compound, symmetry, system, method, calculated electronic band gap [eV], experiment
Ga2SSb, No. 12, -, HSE06, 0.00, -
Nb2O6Sr, No. 12, -, DD-PBE0+SOC, 6.07, "Nb2O6Sr (P21/c): band gap = 4.18 eV (powder, UV-vis diffuse reflectance absorption edge)"
NbTe4W, No. 10, -, PBEsol, 0.00, -
AgCu4Nb, No. 216, -, PBEsol+DMFT, 0.00, -
Cd2SeSn2Te3, No. 160, on the lattice of Sn2Ge2SeTe3, HSE06, 0.00, -
ordered Hf1.5Ti0.5Rh, No. 99, -0.75% biaxial strain in the (001) plane, LDA+SOC, 0.00, -
GePd3Si2Ti3, No. 189, -, HSE06, 0.00, -
GaScSr, No. 129, on the lattice of SrScSn, LDA, 0.00, -